Simulation summary

| compound | symmetry | system | functional | remark | result | experimental value |
|---|---|---|---|---|---|---|
| Mg2GeO4 | I4/mmm | - | rigid-ion Morse (force field) | - | volume 10 Å³ per atom | Mg2GeO4 (Fd-3m): volume = 10.01 Å³/atom (diffraction) |
| monoclinic zirconium platinum sulfide (ZrPtS4) | C2/m, monoclinic | - | HSE06+D3 | - | density 5.333 g/cm³; mean distance to the nearest neighbour 2.433 Å; lattice constant a 12.10 Å; lattice constant b 13.96 Å; lattice constant c 8.573 Å; β of the conventional cell 134.5 ° | - |
| tetragonal Ru-Ni-Cu-Al compound Ru2NiCuAl2 | P4mm, tetragonal | at a pressure of 5 GPa | SCAN | - | density of states within about 0.4 eV of the Fermi level 0.795 states/eV per atom | - |
| orthorhombic ordered Cu3Si0.5Ge0.5 | Pmm2, orthorhombic | -2% uniaxial strain parallel to [100] | GGA-PBEsol | - | density of states within about 0.2 eV of the Fermi level 0.273 states/eV per atom; energy relative to the unstrained cell 2.663 meV/atom; uniaxial stress, positive in tension -3.465 GPa | - |
| triclinic AlAgGeS4 | P1, triclinic | - | HSE | doubtful: it includes the strain energy of another functional's geometry | energy relative to the I-4 order 102.7 meV/atom | - |
| double perovskite NbLa2LiO6 | - | +1.2% biaxial strain parallel to (001) | HSE | - | calculated band gap 5.1 eV | - |
| cubic cesium manganese oxide (CsMnO2) | Fd-3m, cubic | - | PBEsol+DMFT | - | largest lasting moment of a d shell in the paramagnet 3.759 μB; largest instantaneous moment of a d shell 3.924 μB | - |
| α-CV2 | - | at a pressure of 2.5 GPa | GGA-PBEsol | - | density of states within about 0.4 eV of the Fermi level 0.654 states/eV per atom | - |
| BiSeI | P21/m | - | SevenNet-l3i5+D3(BJ) (machine-learned potential) | - | shear modulus (Hill average) 6.68 GPa; Young's modulus (Hill average) 17.95 GPa; Poisson's ratio (Hill average) 0.344 | - |
| orthorhombic niobium vanadium silicide (NbV2Si) | Ama2, orthorhombic | +1% equibiaxial strain in (100), other strain components zero | r²SCAN+SOC | - | density of states within about 0.2 eV of the Fermi level 1.339 states/eV per atom; energy relative to the unstrained cell 4.458 meV/atom; mean in-plane stress, positive in tension 4.261 GPa | - |
| tetragonal zirconium indium germanide (Zr5In2Ge) | I4/mmm, tetragonal | lattice fixed to that of Zr5In2Sn | r²SCAN | - | mean distance to the nearest neighbour 3.101 Å; mean distance from the Ge site to its 12 nearest neighbours 3.107 Å | - |
| KCoBr3 | P63/mmc | spins ferromagnetic | LDA | - | magnetic moment 0.6 μB per atom | - |
| cubic Li-Cu-In compound Li2CuIn | F-43m, cubic | - | LAK | doubtful: it includes the strain energy of another functional's geometry | formation energy -0.2 eV per atom | - |
| TaW3Se8 | Imm2 | - | rev-vdW-DF2 | - | density of states within about 0.4 eV of the Fermi level 0.308 states/eV per atom | - |
| tetragonal barium zinc gallium germanide (BaZnGa2Ge) | I-4m2, tetragonal | - | SOGGA | - | volume 21 Å³ per atom | - |
| tetragonal CdRbCl2Br | P4/mmm, tetragonal | -1% uniaxial strain parallel to [001] | HSE | - | calculated band gap 2.6 eV | - |
| ReSTe | F-43m | -3% uniaxial strain along [110] | SCAN0 | doubtful: the step to a band edge, which was taken from another method's bands, may not hold here | calculated band gap 1.0 eV | - |
| triclinic C12H10Cl2ZnN2O4 | P-1, triclinic | +3% uniaxial strain parallel to [100] | PET-MAD-S 1.6+D3(BJ) (machine-learned potential) | - | volume 10 Å³ per atom | - |
| rhombohedral Nb-W-Co-Pt compound Nb4W2CoPt | R-3m, rhombohedral | - | r²SCAN | - | calculated band gap 0.0 eV | - |
| Th3P4-type Zr3N4 | - | - | HSE | - | calculated smallest direct gap 1.580 eV | band gap = 1.6 eV (cubic Th3P4 type, direct; spectroscopy combined with theory, soft X-ray spectroscopy) |
| Rb2InBiI6 | Fm-3m | - | M06-2X | - | calculated smallest direct gap 2.732 eV; median energy of the optical transitions 5.460 eV | - |
| orthorhombic AlGa2N2P | Imm2, orthorhombic | -0.5% biaxial strain parallel to (010) | r²SCAN | - | onset of strong absorption (10 per μm) 3.401 eV; reflectance at 589 nm 22.85 %; refractive index at 589 nm 2.831; extinction coefficient at 589 nm 0.049; refractive index at 193 nm 2.654; extinction coefficient at 193 nm 1.829 | - |
| trigonal ZrAs2O6F2 | P-3m1, trigonal | -2.4% uniaxial strain parallel to [0001] | evGW0@r²SCAN | - | calculated band gap 7.3 eV | - |
| Co4Pt5Cd | P4/mmm | - | PET-OMat-S (machine-learned potential) | - | bulk modulus 174 GPa | - |
| tetragonal Bi2O2Te | I4/mmm, tetragonal | +1% uniaxial strain parallel to [110] | MN12-SX | - | calculated band gap 0.5 eV | - |
| tetragonal Fe-Co-Sn compound FeCo2Sn | P4/mmm, tetragonal | - | LDA | doubtful: it relaxed to a cell whose proportions differ from the given one's by over 8% | formation energy 0.0 eV per atom | - |
| AlGaO3 | C2/c | - | GGA-PBEsol | - | hole mass (harmonic mean over directions) 1.997 m_e | - |
| tetragonal Ta-Ti-W-Ru compound Ta2Ti2WRu3 | P4mm, tetragonal | - | GGA-PBEsol | - | calculated band gap 0.0 eV | - |
| CsRbH2 | P4/mmm | - | PET-MAD-S 1.6 (machine-learned potential) | - | shear modulus (Hill average) 12.17 GPa; Young's modulus (Hill average) 28.79 GPa; elastic constant C11 47.74 GPa; elastic constant C12 -0.97 GPa; elastic constant C13 -0.76 GPa; elastic constant C33 45.82 GPa | - |
| tetragonal barium iron niobium oxide (Ba2FeNbO6) | P4/mmm, tetragonal | ordering with P4/mmm symmetry, 67% of pairs unlike | GGA-PBEsol | - | magnetic moment 0.4 μB per atom | - |
| hexagonal francium zinc cadmium arsenide (Fr2ZnCdAs2) | P-6m2, hexagonal | +1.5% biaxial strain parallel to (0001) | r²SCAN | - | lattice constant a 4.508 Å; lattice constant c 11.98 Å; density 6.095 g/cm³; mean distance to the nearest neighbour 3.048 Å; shortest distance from Fr to its first shell of neighbours 3.939 Å; longest distance from Fr to its first shell of neighbours 4.508 Å | - |
| tetragonal titanium tantalum vanadium nitride (Ti2TaVN2) | P4mm, tetragonal | - | GGA-PBEsol | - | bulk modulus 239 GPa | - |